formula	symmetry	experiment	theory	volume per atom [A^3/atom]
lithium aluminum tetrafluoride	C2/c, No. 15	-	r2SCAN	11
Na₂LiBaH₄F	I4/mcm, No. 140	-	r2SCAN+rVV10	13
potassium zirconium fluoride	C2/c, No. 15	volume 14.49 Å³/atom (295 K, diffraction)	r2SCAN	14
La₂Pt₃Ge₅	Ibam, No. 72	-	r2SCAN	20
RbCu₄Se₃	P4/mmm, No. 123	-	r2SCAN+rVV10	20
Rb₄AgScF₁₀	P4/mmm, No. 123	-	r2SCAN+rVV10	19
ThAu₂As₂	P3̄m1, No. 164	-	HSE06	23
γ-vanadium dihydride	-	volume 6.49 Å³/atom (diffraction)	PBEsol	6
HfMo2B3	Cmcm	-	r2SCAN	11
stannite copper cadmium germanium selenide	I4̄2m, No. 121	-	r2SCAN+rVV10	23
sodium tin tribromide	Cm, No. 8	-	r2SCAN+rVV10	32
NbMoS₃	P2₁/m, No. 11	-	r2SCAN	17